Relaxed structures from a DFT study of interstitial Ni in As2Se3 (P21/c)

They can include metastable forms and reference structures, such as a clean host or a free molecule. Learned potentials proposed many of the starting structures, and made any amorphous part.

A periodic cell (As48NiSe72, charge +2, atomic moments summing to 1.7 μB), relaxed in r2SCAN+rVV10:
121
Lattice="0.1042 9.9959 12.0943 -0.1042 9.9959 -12.0943 -12.9675 9.9959 -0.0064" pbc="T T T"
Se -2.516 12.023 -10.636
Se -6.444 15.894 -10.235
As -11.364 18.012 -9.257
As -3.925 13.025 -8.911
Se -4.505 10.905 -7.913
Se -0.202 10.895 -7.932
Se -12.766 17.011 -7.518
Se -8.455 17.016 -7.529
Se -6.66 13.792 -7.234
Se -2.362 13.798 -7.229
As -6.001 11.744 -6.177
As -1.717 11.721 -6.218
As -10.368 21.728 -6.237
As -2.746 8.247 -5.921
As -11.355 18.248 -5.948
As -7.058 18.253 -5.947
Se -2.088 6.199 -4.864
Se -10.67 16.211 -4.867
Se -2.059 16.177 -4.872
Se -6.505 16.202 -4.834
Se -8.952 12.974 -4.588
Se -4.593 12.967 -4.578
Se -0.316 12.97 -4.604
Se -8.984 22.967 -4.609
Se -4.243 9.086 -4.186
Se -12.87 19.088 -4.225
Se -4.254 19.059 -4.206
Se -8.568 19.165 -4.236
As -9.077 17.036 -3.26
As -4.823 6.967 -3.187
As -0.506 6.982 -3.215
As -4.855 16.951 -3.206
As -0.502 16.955 -3.184
As -10.496 22.037 -2.971
As -1.661 11.924 -2.884
As -6.016 11.967 -2.856
As -6.006 21.898 -2.863
As -10.352 11.973 -2.848
Se -2.305 4.096 -1.863
Se -10.951 14.095 -1.864
Se -6.596 14.087 -1.861
Se -10.975 24.132 -1.882
Se -2.178 14.014 -1.83
Se -6.232 7.967 -1.463
Se -1.855 8.035 -1.458
Se -1.927 17.949 -1.468
Se -6.233 17.989 -1.483
Se -10.65 17.935 -1.446
Se -8.958 21.11 -1.27
Se -0.146 1.195 -1.174
Se -8.775 11.193 -1.185
Se -4.44 11.178 -1.19
Se -4.443 21.181 -1.178
Se -0.059 11.173 -1.089
As -3.806 3.253 -0.141
As -12.463 13.247 -0.145
As -8.122 13.242 -0.147
As -3.781 13.218 -0.14
As -8.212 23.163 -0.112
As -12.441 23.295 -0.134
Ni -10.803 19.988 -0.003
As -4.838 6.742 0.137
As -0.433 6.822 0.108
As -9.17 16.683 0.125
As -0.524 16.744 0.142
As -4.863 16.768 0.136
As -9.15 26.734 0.135
Se -8.586 18.811 1.084
Se -8.5 8.798 1.17
Se -4.202 8.806 1.174
Se -4.206 18.809 1.187
Se -12.837 28.788 1.174
Se -12.652 18.871 1.26
Se -10.961 22.044 1.437
Se -11.064 12.021 1.454
Se -6.718 12.037 1.464
Se -2.411 11.996 1.478
Se -6.789 21.952 1.455
Se -6.466 15.972 1.826
Se -1.889 6.011 1.863
Se -10.637 15.848 1.872
Se -2.05 15.9 1.857
Se -10.662 25.886 1.854
As -6.934 8.023 2.841
As -2.638 8.089 2.859
As -2.629 18.02 2.851
As -6.984 18.062 2.881
As -11.116 17.942 2.962
As -12.487 13.02 3.168
As -8.143 13.031 3.18
As -3.789 13.035 3.202
As -12.533 22.946 3.249
As -8.138 23.005 3.212
Se -0.077 10.822 4.231
Se -8.73 10.906 4.162
Se -4.39 10.927 4.201
Se -8.741 20.894 4.213
Se -3.994 7.018 4.566
Se -12.629 17.013 4.599
Se -8.328 17.015 4.601
Se -4.051 17.021 4.574
Se -2.139 13.785 4.829
Se -10.928 13.797 4.853
Se -6.586 13.809 4.867
Se -10.942 23.771 4.857
As -1.586 11.734 5.943
As -5.932 11.755 5.901
As -10.258 21.733 5.936
As -2.608 8.235 6.189
As -11.244 18.252 6.227
As -6.928 18.265 6.215
Se -10.58 16.188 7.231
Se -6.282 16.188 7.225
Se -4.546 12.972 7.524
Se -0.189 12.97 7.524
Se -12.777 19.079 7.922
Se -8.443 19.09 7.929
As -9.02 16.965 8.916
As -1.607 11.967 9.249
Se -6.653 13.979 10.227
Se -10.444 17.963 10.63

A periodic cell (As48NiSe72), relaxed in r2SCAN+rVV10:
121
Lattice="0.1042 9.9959 12.0943 -0.1042 9.9959 -12.0943 -12.9675 9.9959 -0.0064" pbc="T T T"
Se -2.52 12.027 -10.646
Se -6.466 15.908 -10.267
As -11.384 18.033 -9.263
As -3.927 13.021 -8.912
Se -4.521 10.897 -7.93
Se -0.082 10.937 -7.896
Se -12.789 17.02 -7.542
Se -8.455 17.008 -7.544
Se -6.682 13.795 -7.244
Se -2.373 13.782 -7.222
As -6.023 11.741 -6.203
As -1.65 11.719 -6.213
As -10.362 21.722 -6.132
As -2.743 8.248 -5.943
As -11.387 18.249 -5.944
As -7.054 18.238 -5.947
Se -2.091 6.198 -4.891
Se -10.743 16.189 -4.906
Se -6.396 16.185 -4.901
Se -2.085 16.187 -4.884
Se -8.946 12.972 -4.632
Se -4.622 12.966 -4.603
Se -0.313 12.977 -4.576
Se -8.948 22.96 -4.543
Se -4.265 9.092 -4.228
Se -12.895 19.092 -4.219
Se -8.566 19.071 -4.224
Se -4.252 19.086 -4.221
As -9.149 16.944 -3.25
As -4.84 6.976 -3.221
As -0.527 6.982 -3.217
As -4.836 16.968 -3.223
As -0.515 16.981 -3.217
As -10.361 11.972 -2.91
As -6.043 11.97 -2.877
As -1.727 11.963 -2.859
As -6.055 21.968 -2.868
As -10.358 21.951 -2.835
Se -10.951 14.105 -1.958
Se -2.34 4.099 -1.891
Se -6.621 14.09 -1.884
Se -2.312 14.083 -1.865
Se -10.951 24.074 -1.853
Se -6.239 7.99 -1.492
Se -1.934 8.005 -1.496
Se -10.532 17.956 -1.506
Se -6.245 17.977 -1.498
Se -1.922 17.994 -1.495
Se -0.165 1.212 -1.219
Se -8.794 11.197 -1.237
Se -4.486 11.19 -1.19
Se -0.168 11.187 -1.172
Se -8.787 21.176 -1.163
Se -4.474 21.187 -1.201
As -12.48 13.284 -0.237
As -8.17 13.256 -0.188
As -3.83 3.246 -0.149
As -3.831 13.243 -0.147
As -12.472 23.237 -0.141
As -8.137 23.235 -0.135
As -0.549 6.738 0.087
As -4.847 6.756 0.108
As -9.115 16.734 0.065
As -4.845 16.75 0.106
As -0.52 16.774 0.107
As -9.177 26.76 0.115
Se -8.516 8.817 1.161
Se -4.189 8.803 1.162
Se -12.788 18.752 1.166
Se -8.544 18.769 1.172
Se -4.206 18.803 1.156
Se -12.852 28.821 1.165
Se -6.801 12.017 1.429
Se -11.072 12.07 1.357
Se -2.445 12.016 1.463
Se -11.075 22.007 1.455
Se -6.731 22.005 1.456
Se -10.786 15.808 1.672
Se -2.042 5.899 1.827
Se -6.353 15.893 1.827
Se -2.03 15.918 1.826
Se -10.693 25.914 1.83
As -6.946 8.027 2.829
As -2.62 8.016 2.831
Ni -10.327 13.806 2.756
As -11.25 17.934 2.85
As -6.948 18.004 2.832
As -2.63 18.03 2.828
As -8.217 12.975 3.177
As -3.857 13.027 3.181
As -12.521 13.153 3.2
As -12.485 23.01 3.176
As -8.142 23.012 3.175
Se -8.774 10.87 4.248
Se -4.459 10.915 4.178
Se -0.109 10.899 4.179
Se -8.737 20.89 4.158
Se -4.026 7.005 4.555
Se -12.674 16.966 4.568
Se -8.348 16.991 4.558
Se -4.032 17.009 4.551
Se -2.282 13.801 4.849
Se -10.91 23.792 4.839
Se -6.659 13.82 4.853
Se -10.911 13.882 4.992
As -1.628 11.748 5.891
As -5.975 11.769 5.894
As -10.249 21.74 5.876
As -2.635 8.24 6.156
As -11.277 18.237 6.153
As -6.956 18.235 6.155
Se -10.604 16.211 7.235
Se -6.314 16.184 7.209
Se -4.562 12.992 7.492
Se -0.23 12.98 7.485
Se -12.799 19.094 7.858
Se -8.461 19.108 7.869
As -9.043 17.004 8.9
As -1.644 11.978 9.208
Se -6.532 14.088 10.232
Se -10.463 18.006 10.614

A periodic cell (As48NiSe72, charge +1, atomic moments summing to 0.9 μB), relaxed in r2SCAN+rVV10:
121
Lattice="0.1042 9.9959 12.0943 -0.1042 9.9959 -12.0943 -12.9675 9.9959 -0.0064" pbc="T T T"
Se -2.543 12.037 -10.634
Se -6.415 15.902 -10.229
As -11.338 18.016 -9.258
As -3.965 13.03 -8.914
Se -4.542 10.907 -7.921
Se -0.231 10.914 -7.928
Se -12.737 17.017 -7.519
Se -8.431 17.023 -7.529
Se -6.711 13.792 -7.24
Se -2.401 13.816 -7.24
As -6.046 11.743 -6.19
As -1.744 11.754 -6.21
As -10.384 21.73 -6.225
As -2.702 8.247 -5.912
As -11.331 18.251 -5.938
As -7.037 18.254 -5.935
Se -2.04 6.198 -4.862
Se -10.655 16.211 -4.862
Se -6.443 16.2 -4.857
Se -2.043 16.188 -4.881
Se -8.979 12.968 -4.589
Se -4.656 12.981 -4.592
Se -0.354 12.985 -4.597
Se -8.995 22.946 -4.596
Se -4.206 9.083 -4.181
Se -12.842 19.095 -4.217
Se -8.545 19.146 -4.217
Se -4.229 19.068 -4.197
As -4.784 6.961 -3.187
As -0.463 6.986 -3.206
As -9.076 17.027 -3.226
As -4.823 16.952 -3.204
As -0.482 16.956 -3.191
As -10.513 21.996 -2.952
As -6.055 11.971 -2.861
As -1.761 11.97 -2.886
As -6.043 21.877 -2.857
As -10.378 11.969 -2.85
Se -2.335 4.088 -1.872
Se -10.968 14.094 -1.867
Se -6.635 14.09 -1.863
Se -2.293 14.08 -1.85
Se -10.996 24.105 -1.894
Se -6.206 7.954 -1.468
Se -1.836 8.021 -1.463
Se -6.208 17.973 -1.471
Se -1.896 17.96 -1.471
Se -10.591 17.955 -1.404
Se -0.168 1.203 -1.168
Se -8.804 11.192 -1.182
Se -4.478 11.194 -1.191
Se -0.123 11.179 -1.196
Se -8.996 21.077 -1.226
Se -4.472 21.172 -1.17
As -12.505 23.265 -0.179
As -3.836 3.251 -0.147
As -8.149 13.244 -0.142
As -3.829 13.244 -0.141
As -12.482 13.259 -0.146
As -8.248 23.151 -0.119
Ni -10.806 19.99 -0.007
As -4.81 6.744 0.14
As -0.397 6.835 0.112
As -4.815 16.743 0.135
As -0.495 16.742 0.134
As -9.13 26.722 0.132
As -9.108 16.715 0.166
Se -8.477 8.791 1.161
Se -4.173 8.813 1.163
Se -8.522 18.806 1.188
Se -4.166 18.793 1.184
Se -12.617 18.905 1.213
Se -12.807 28.79 1.168
Se -11.022 22.025 1.391
Se -11.087 12.034 1.456
Se -6.748 12.026 1.463
Se -2.436 12.012 1.464
Se -6.809 21.964 1.456
Se -6.351 15.906 1.844
Se -1.862 6.024 1.864
Se -10.616 15.875 1.88
Se -2.008 15.897 1.855
Se -10.644 25.887 1.853
As -6.912 8.031 2.841
As -2.602 8.107 2.85
As -11.099 17.984 2.938
As -6.884 18.016 2.879
As -2.588 18.016 2.854
As -12.501 13.036 3.177
As -8.162 13.03 3.184
As -3.821 13.034 3.197
As -12.535 22.955 3.212
As -8.183 22.999 3.199
Se -0.1 10.841 4.21
Se -8.756 10.906 4.16
Se -4.414 10.917 4.189
Se -8.771 20.886 4.203
Se -3.969 7.045 4.557
Se -12.617 17.035 4.582
Se -8.291 17.001 4.591
Se -3.988 17.005 4.585
Se -2.202 13.786 4.849
Se -10.957 23.771 4.849
Se -10.931 13.8 4.857
Se -6.601 13.798 4.874
As -5.953 11.737 5.896
As -1.608 11.732 5.928
As -10.281 21.73 5.925
As -2.586 8.253 6.19
As -6.9 18.232 6.203
As -11.227 18.251 6.212
Se -10.577 16.185 7.224
Se -6.242 16.17 7.233
Se -4.572 12.945 7.53
Se -0.214 12.963 7.522
Se -12.752 19.08 7.921
Se -8.412 19.071 7.922
As -9.007 16.949 8.904
As -1.629 11.959 9.246
Se -6.679 13.965 10.222
Se -10.421 17.952 10.624

A periodic cell (As48NiSe72, charge +3, atomic moments summing to 0.9 μB), relaxed in r2SCAN+rVV10:
121
Lattice="0.1042 9.9959 12.0943 -0.1042 9.9959 -12.0943 -12.9675 9.9959 -0.0064" pbc="T T T"
Se -2.513 12.029 -10.632
Se -6.449 15.882 -10.246
As -11.359 17.99 -9.267
As -3.923 13.027 -8.91
Se -4.506 10.907 -7.913
Se -0.191 10.895 -7.945
Se -12.746 17.007 -7.505
Se -8.468 17.019 -7.547
Se -6.679 13.785 -7.239
Se -2.351 13.801 -7.239
As -10.368 21.72 -6.253
As -6.003 11.741 -6.18
As -1.706 11.72 -6.235
As -11.329 18.254 -5.954
As -7.063 18.262 -5.989
As -2.748 8.244 -5.92
Se -2.075 6.198 -4.86
Se -10.61 16.226 -4.853
Se -2.071 16.162 -4.871
Se -6.648 16.217 -4.764
Se -8.974 12.97 -4.601
Se -4.594 12.982 -4.596
Se -0.31 12.976 -4.616
Se -8.996 22.948 -4.601
Se -8.548 19.224 -4.272
Se -4.245 9.079 -4.187
Se -4.293 19.041 -4.22
Se -12.854 19.094 -4.242
As -8.977 17.076 -3.306
As -4.828 6.96 -3.189
As -0.495 6.997 -3.218
As -0.513 16.947 -3.186
As -4.892 16.952 -3.193
As -10.545 22.031 -2.99
As -1.676 11.941 -2.909
As -6.021 11.987 -2.874
As -5.982 21.869 -2.86
As -10.359 11.986 -2.838
Se -2.3 4.103 -1.853
Se -10.956 14.11 -1.859
Se -6.584 14.103 -1.86
Se -10.982 24.115 -1.881
Se -2.17 14.024 -1.836
Se -6.238 7.957 -1.467
Se -1.848 8.054 -1.465
Se -1.94 17.931 -1.463
Se -6.228 18.005 -1.457
Se -10.652 18.009 -1.391
Se -9.012 21.04 -1.278
Se -0.14 1.2 -1.156
Se -8.761 11.207 -1.194
Se -4.443 11.183 -1.216
Se -4.424 21.175 -1.168
Se -0.082 11.152 -1.121
As -3.785 13.221 -0.162
As -3.802 3.256 -0.134
As -12.459 13.257 -0.134
As -8.12 13.253 -0.147
As -8.25 23.104 -0.098
As -12.446 23.261 -0.138
Ni -10.804 19.985 -0.005
As -4.845 6.734 0.128
As -0.397 6.874 0.092
As -9.165 16.71 0.126
As -0.527 16.726 0.14
As -9.154 26.716 0.123
As -4.862 16.761 0.155
Se -8.565 18.824 1.115
Se -8.507 8.787 1.151
Se -4.221 8.806 1.163
Se -4.204 18.799 1.211
Se -12.851 28.767 1.181
Se -12.6 18.933 1.266
Se -11.049 12.027 1.45
Se -10.959 21.961 1.379
Se -6.706 12.049 1.457
Se -2.418 11.977 1.45
Se -6.799 21.925 1.46
Se -6.475 15.957 1.831
Se -10.658 25.863 1.847
Se -1.836 6.06 1.855
Se -10.63 15.857 1.869
Se -2.064 15.878 1.854
As -6.937 8.019 2.814
As -2.663 8.112 2.854
As -6.97 18.04 2.904
As -2.626 17.995 2.869
As -11.068 17.941 2.978
As -12.474 13.022 3.162
As -8.133 13.033 3.18
As -3.752 13.03 3.187
As -8.153 22.981 3.212
As -12.638 22.898 3.294
Se -8.714 10.905 4.155
Se -4.351 10.941 4.213
Se -8.761 20.878 4.23
Se -0.1 10.755 4.267
Se -3.999 7.004 4.557
Se -12.617 17.025 4.59
Se -8.334 17.003 4.611
Se -4.053 17 4.591
Se -10.914 13.798 4.849
Se -1.992 13.763 4.756
Se -11.004 23.747 4.841
Se -6.575 13.819 4.866
As -5.919 11.769 5.897
As -10.286 21.718 5.941
As -1.583 11.718 5.984
As -2.622 8.216 6.191
As -11.244 18.253 6.241
As -6.94 18.26 6.23
Se -10.595 16.18 7.234
Se -6.294 16.179 7.234
Se -4.542 12.983 7.531
Se -0.178 12.96 7.542
Se -12.793 19.075 7.927
Se -8.456 19.084 7.94
As -9.035 16.956 8.92
As -1.605 11.965 9.275
Se -6.705 13.924 10.233
Se -10.461 17.949 10.633

A periodic cell (As48NiSe72, charge -2), relaxed in r2SCAN+rVV10:
121
Lattice="0.1042 9.9959 12.0943 -0.1042 9.9959 -12.0943 -12.9675 9.9959 -0.0064" pbc="T T T"
Se -2.52 12.077 -10.625
Se -6.481 15.91 -10.215
As -11.469 18.052 -9.257
As -3.946 13.002 -8.874
Se -0.145 10.953 -7.966
Se -4.513 10.88 -7.87
Se -12.857 17.034 -7.511
Se -8.46 17.026 -7.501
Se -6.754 13.829 -7.224
Se -2.355 13.803 -7.242
As -1.656 11.745 -6.223
As -6.049 11.783 -6.176
As -10.329 21.773 -6.2
As -2.795 8.295 -5.883
As -11.398 18.208 -5.942
As -7.032 18.241 -5.914
Se -10.687 16.174 -4.874
Se -6.368 16.197 -4.86
Se -2.063 16.217 -4.91
Se -2.13 6.228 -4.842
Se -8.948 12.972 -4.567
Se -4.622 12.971 -4.594
Se -0.272 12.958 -4.632
Se -8.958 22.996 -4.572
Se -12.856 19.077 -4.194
Se -8.542 19.099 -4.201
Se -4.232 19.108 -4.219
Se -4.312 9.11 -4.115
As -4.885 6.981 -3.161
As -0.527 6.965 -3.204
As -9.116 16.976 -3.213
As -4.772 16.984 -3.187
As -0.541 16.991 -3.184
As -1.714 11.88 -2.955
As -10.411 21.989 -2.862
As -5.948 11.896 -2.845
As -10.336 11.957 -2.839
As -6.058 21.972 -2.825
Se -10.926 14.087 -1.868
Se -6.606 14.052 -1.894
Se -2.225 14.174 -1.938
Se -2.309 4.107 -1.836
Se -11.028 24.089 -1.846
Se -1.93 7.937 -1.459
Se -10.521 17.961 -1.475
Se -1.953 17.968 -1.466
Se -6.315 7.962 -1.431
Se -6.13 17.955 -1.437
Se -0.161 11.074 -1.341
Se -8.77 11.193 -1.162
Se -4.317 11.207 -1.232
Se -8.847 21.183 -1.186
Se -0.144 1.203 -1.135
Se -4.495 21.21 -1.146
As -3.864 13.444 -0.253
As -3.827 3.283 -0.115
As -12.426 13.265 -0.134
As -8.087 13.257 -0.147
As -12.563 23.121 -0.144
As -8.201 23.225 -0.119
As -0.518 6.743 0.136
As -4.89 6.755 0.141
As -9.091 16.761 0.122
As -9.249 26.72 0.145
As -4.657 16.727 0.181
As -0.565 16.651 0.152
Ni -1.708 13.867 0.317
Se -12.816 18.805 1.148
Se -8.574 8.781 1.188
Se -4.206 8.818 1.161
Se -8.437 18.808 1.17
Se -12.92 28.817 1.215
Se -4.155 18.87 1.288
Se -6.684 12.028 1.453
Se -11.003 12.07 1.452
Se -11.136 21.932 1.51
Se -6.785 22.018 1.48
Se -2.369 11.966 1.555
Se -2.038 15.743 1.745
Se -10.624 15.926 1.838
Se -6.26 15.912 1.844
Se -10.791 25.898 1.836
Se -2.038 5.923 1.859
As -2.632 8.051 2.83
As -11.238 18.044 2.823
As -6.844 18.041 2.842
As -6.985 8.036 2.851
As -2.608 18.326 2.961
As -8.093 13.041 3.175
As -3.759 13.031 3.217
As -12.404 13.085 3.175
As -12.539 22.961 3.218
As -8.206 23.013 3.208
Se -8.688 10.929 4.184
Se -4.386 10.929 4.235
Se -8.762 20.892 4.215
Se -0.092 10.864 4.301
Se -12.648 17.024 4.544
Se -4.026 7.041 4.561
Se -8.303 17.025 4.553
Se -4.026 17.124 4.586
Se -10.823 13.84 4.84
Se -6.545 13.831 4.865
Se -2.215 13.827 4.919
Se -10.938 23.787 4.864
As -5.924 11.782 5.93
As -10.269 21.754 5.936
As -1.61 11.773 5.984
As -2.619 8.276 6.153
As -6.936 18.236 6.188
As -11.274 18.25 6.173
Se -10.645 16.197 7.226
Se -6.34 16.185 7.26
Se -4.545 13.004 7.555
Se -0.194 12.996 7.574
Se -12.802 19.104 7.88
Se -8.486 19.083 7.898
As -9.087 16.974 8.91
As -1.602 11.978 9.286
Se -6.582 14.089 10.261
Se -10.501 17.989 10.631

A periodic cell (As48NiSe72, charge -1, atomic moments summing to 0.5 μB), relaxed in r2SCAN+rVV10:
121
Lattice="0.1042 9.9959 12.0943 -0.1042 9.9959 -12.0943 -12.9675 9.9959 -0.0064" pbc="T T T"
Se -12.905 18.899 -10.808
Se -2.537 12.017 -10.629
Se -6.424 15.926 -10.234
As -11.345 18.05 -9.191
As -3.943 13.017 -8.898
Se -4.532 10.897 -7.912
Se -0.215 10.903 -7.898
Se -12.774 17.015 -7.495
Se -8.424 17.005 -7.535
Se -6.701 13.795 -7.245
Se -2.378 13.804 -7.226
As -6.046 11.745 -6.196
As -1.702 11.761 -6.165
As -10.332 21.723 -6.196
As -2.714 8.225 -5.933
As -11.38 18.241 -5.909
As -7.014 18.215 -5.942
Se -2.082 6.17 -4.878
Se -10.694 16.185 -4.883
Se -6.339 16.167 -4.892
Se -2.03 16.188 -4.883
Se -8.958 12.962 -4.582
Se -4.641 12.964 -4.593
Se -0.286 12.962 -4.57
Se -8.961 22.915 -4.581
Se -4.232 9.073 -4.212
Se -12.887 19.063 -4.176
Se -8.535 19.089 -4.235
Se -4.208 19.085 -4.23
As -0.51 6.938 -3.207
As -4.82 6.957 -3.212
As -9.114 16.972 -3.23
As -4.774 16.967 -3.225
As -0.434 17.008 -3.24
As -10.36 11.953 -2.855
As -6.039 11.959 -2.863
As -10.353 21.787 -2.924
As -6.074 21.957 -2.856
As -1.695 11.942 -2.845
Se -2.316 4.074 -1.856
Se -10.948 14.075 -1.867
Se -6.629 14.078 -1.874
Se -2.274 14.074 -1.846
Se -11.089 24.229 -1.771
Se -1.922 7.938 -1.485
Se -6.229 7.962 -1.486
Se -10.533 17.946 -1.496
Se -6.186 17.969 -1.498
Se -1.839 18.036 -1.532
Se -0.148 1.182 -1.17
Se -8.791 11.176 -1.18
Se -4.469 11.189 -1.191
Se -0.145 11.156 -1.198
Se -8.806 21.15 -1.245
Se -4.501 21.183 -1.178
Ni -11.24 26.152 -0.356
As -8.226 23.243 -0.18
As -3.838 3.241 -0.136
As -12.459 13.24 -0.142
As -8.127 13.233 -0.143
As -3.8 13.239 -0.142
As -12.509 23.266 -0.138
As -4.828 6.741 0.119
As -0.504 6.737 0.108
As -9.131 16.729 0.098
As -4.779 16.747 0.098
As -0.408 16.867 0.117
As -9.077 26.605 0.162
Se -4.157 8.799 1.146
Se -12.807 18.794 1.13
Se -8.474 18.785 1.139
Se -8.595 8.779 1.186
Se -4.124 18.789 1.159
Se -6.721 12.016 1.448
Se -6.799 22.035 1.437
Se -11.054 12.037 1.462
Se -2.429 11.988 1.465
Se -11.063 22.017 1.453
Se -2.006 5.902 1.839
Se -10.647 15.89 1.816
Se -6.295 15.9 1.815
Se -1.93 15.891 1.822
Se -10.721 25.81 1.896
As -2.596 8.025 2.825
As -6.971 8.066 2.815
As -11.243 18.01 2.801
As -6.9 18.015 2.808
As -2.554 17.99 2.831
As -12.47 13.019 3.194
As -8.139 13.01 3.177
As -3.824 13.013 3.187
As -12.466 23 3.178
As -8.185 23.017 3.18
Se -8.716 10.887 4.154
Se -4.421 10.9 4.189
Se -0.089 10.887 4.197
Se -8.743 20.892 4.183
Se -4.001 7.012 4.546
Se -12.656 16.995 4.513
Se -8.303 16.997 4.53
Se -3.991 16.987 4.549
Se -6.573 13.798 4.847
Se -10.889 13.783 4.851
Se -2.255 13.788 4.862
Se -10.917 23.777 4.878
As -5.94 11.748 5.908
As -1.605 11.734 5.911
As -10.252 21.724 5.912
As -2.592 8.23 6.146
As -11.246 18.223 6.103
As -6.904 18.219 6.134
Se -10.615 16.169 7.158
Se -6.271 16.17 7.197
Se -4.546 12.969 7.517
Se -0.216 12.965 7.522
Se -12.761 19.114 7.793
Se -8.431 19.072 7.835
As -9.048 16.96 8.83
As -1.618 11.95 9.25
Se -6.563 14.083 10.229
Se -10.434 18.031 10.505

A periodic cell (As24NiSe36), relaxed in r2SCAN+rVV10 with forces of up to 0.18 eV/Å left:
61
Lattice="0 9.9959 0 0.1042 0 12.0943 12.9675 0 0.0064" pbc="T T T"
As 12.42 6.711 0.127
As 3.934 6.769 0.113
As 8.114 6.756 0.13
Ni 2.601 3.859 0.322
Se 0.196 8.74 1.156
Se 8.776 8.813 1.165
Se 4.513 8.864 1.16
Se 6.21 2.016 1.505
Se 10.542 2.024 1.476
Se 1.867 2.003 1.578
Se 2.528 5.801 1.842
Se 6.59 5.943 1.857
Se 10.903 5.918 1.858
As 1.735 7.961 2.829
As 10.33 8.04 2.852
As 6.041 8.076 2.857
As 4.82 3.034 3.224
As 9.122 3.035 3.19
As 0.471 3.063 3.273
Se 4.231 0.91 4.214
Se 8.563 0.918 4.204
Se 12.846 0.925 4.224
Se 0.323 7.002 4.549
Se 8.932 7.032 4.576
Se 4.617 7.051 4.567
Se 2.065 3.836 4.911
Se 6.402 3.821 4.869
Se 10.668 3.826 4.881
As 2.742 1.774 5.925
As 7.052 1.773 5.928
As 11.327 1.772 5.928
As 1.724 8.239 6.165
As 10.346 8.239 6.186
As 6.008 8.264 6.187
Se 2.357 6.192 7.225
Se 6.688 6.202 7.206
Se 11.026 6.184 7.215
Se 4.165 3.005 7.492
Se 8.44 2.996 7.538
Se 12.748 2.977 7.531
Se 0.196 9.088 7.878
Se 4.491 9.088 7.896
Se 8.855 9.077 7.914
As 3.928 6.951 8.9
As 8.242 6.951 8.892
As 12.583 6.97 8.891
As 2.73 2.031 9.203
As 6.996 1.996 9.249
As 11.416 1.911 9.27
Se 10.762 4.037 10.224
Se 2.174 4.219 10.185
Se 6.391 4.109 10.251
Se 2.533 7.93 10.641
Se 6.838 7.985 10.604
Se 11.161 7.958 10.622
Se 4.278 1.144 10.847
Se 8.549 1.194 10.928
Se 13.055 1.202 10.906
As 4.875 3.171 11.968
As 9.247 3.238 11.956
As 0.51 3.311 11.982

A periodic cell (As24NiSe36), relaxed in r2SCAN+rVV10 with forces of up to 0.16 eV/Å left:
61
Lattice="0 9.9959 0 0.1042 0 12.0943 12.9675 0 0.0064" pbc="T T T"
As 8.148 6.748 0.138
As 12.312 6.675 0.054
As 3.849 6.739 0.152
Ni 1.614 7.239 0.339
Se 0.033 8.805 1.198
Se 4.528 8.804 1.193
Se 8.786 8.803 1.186
Se 1.918 2.018 1.484
Se 6.254 2.04 1.481
Se 10.561 2.035 1.479
Se 6.656 5.907 1.872
Se 10.896 5.895 1.881
Se 2.409 5.791 1.977
As 1.716 8.024 2.821
As 6.076 8.03 2.874
As 10.318 8.012 2.887
As 0.497 3.027 3.199
As 4.845 3.042 3.2
As 9.142 3.034 3.199
Se 4.239 0.925 4.188
Se 8.559 0.909 4.193
Se 12.877 0.904 4.199
Se 0.272 7.019 4.545
Se 4.634 7.035 4.583
Se 8.911 6.986 4.599
Se 2.043 3.798 4.894
Se 6.398 3.809 4.886
Se 10.702 3.801 4.882
As 2.74 1.748 5.922
As 7.048 1.746 5.916
As 11.366 1.748 5.919
As 1.671 8.236 6.145
As 6.024 8.226 6.211
As 10.334 8.216 6.183
Se 2.298 6.203 7.238
Se 11.037 6.174 7.218
Se 6.662 6.174 7.256
Se 4.139 2.968 7.528
Se 8.457 2.952 7.525
Se 12.779 2.965 7.523
Se 0.125 9.128 7.818
Se 4.5 9.09 7.903
Se 8.842 9.068 7.914
As 8.258 6.941 8.905
As 3.835 7.01 8.935
As 12.564 7.026 8.888
As 7.05 1.943 9.246
As 2.737 1.957 9.255
As 11.378 1.961 9.251
Se 2.158 4.086 10.247
Se 6.475 4.069 10.233
Se 10.777 4.083 10.235
Se 2.429 8.28 10.499
Se 6.853 7.957 10.618
Se 11.098 8.035 10.575
Se 4.295 1.199 10.949
Se 8.612 1.184 10.934
Se 12.938 1.21 10.942
As 9.264 3.246 11.958
As 0.643 3.262 11.97
As 4.96 3.264 11.964

A periodic cell (As24NiSe36), relaxed in r2SCAN+rVV10 with forces of up to 0.22 eV/Å left:
61
Lattice="0 9.9959 0 0.1042 0 12.0943 12.9675 0 0.0064" pbc="T T T"
As 8.136 6.74 0.135
As 12.41 6.709 0.144
As 3.766 6.791 0.145
Se 12.905 8.812 1.144
Se 8.791 8.791 1.177
Se 4.556 8.913 1.164
Se 10.543 2.014 1.477
Se 6.261 2.088 1.471
Se 2.062 1.924 1.587
Se 6.597 5.919 1.849
Se 10.891 5.865 1.871
Se 2.284 6.081 1.859
Ni 3.034 0.002 2.456
As 1.614 8.271 2.788
As 6.09 8.026 2.889
As 10.339 7.993 2.869
As 0.498 2.978 3.173
As 9.145 3.034 3.196
As 4.852 3.082 3.191
Se 4.245 0.899 4.187
Se 8.568 0.908 4.194
Se 12.873 0.896 4.242
Se 8.92 6.994 4.595
Se 0.305 7.111 4.581
Se 4.62 7.054 4.562
Se 2.006 3.845 4.86
Se 6.389 3.801 4.889
Se 10.717 3.813 4.86
As 7.088 1.748 5.929
As 2.676 1.808 5.911
As 11.34 1.763 5.926
As 6.023 8.244 6.188
As 10.344 8.212 6.184
As 1.692 8.281 6.198
Se 2.37 6.216 7.211
Se 6.661 6.186 7.226
Se 11.008 6.153 7.207
Se 4.111 2.981 7.499
Se 8.486 2.985 7.521
Se 12.761 2.966 7.53
Se 0.154 9.074 7.922
Se 4.521 9.106 7.909
Se 8.847 9.069 7.911
As 8.243 6.945 8.89
As 12.556 6.931 8.893
As 3.907 6.995 8.913
As 2.749 1.935 9.23
As 11.364 1.945 9.248
As 7.058 1.974 9.233
Se 2.131 4.038 10.247
Se 6.475 4.099 10.22
Se 10.815 4.061 10.261
Se 11.111 7.903 10.6
Se 2.482 8.004 10.62
Se 6.853 7.968 10.617
Se 12.952 1.133 10.9
Se 4.348 1.196 10.89
Se 8.599 1.19 10.927
As 4.944 3.268 11.935
As 0.653 3.149 11.956
As 9.264 3.245 11.96
